DFT results

## trigonal Sn3SSe5 in #156, neutral sulfur on the selenium site (SSe) (site 2 of 5), 36 atoms/cell
r2SCAN+rVV10 results
calculated widest gap near the Fermi level: 0.772 eV
calculated gap between filled and empty levels: 0.772 eV
expt.: undoped Sn3SSe5 (alloy, P-3m1): optical gap 1.41 eV (300 K, piezoreflectance)